ZnAl2Te4 (space group I-4), (101) surface by DFT (r2SCAN) => surface energy γ 0.46 J m-2
Cu8SiS6 (space group Pmn21) by hybrid DFT (HSE06) => calculated smallest direct band-gap energy Eg,dir 1.99 eV; vs experimental value: Cu8SiS6 (phase matching PDF 00-039-1198, Pmn21): band gap 1.84 eV (film, photoluminescence)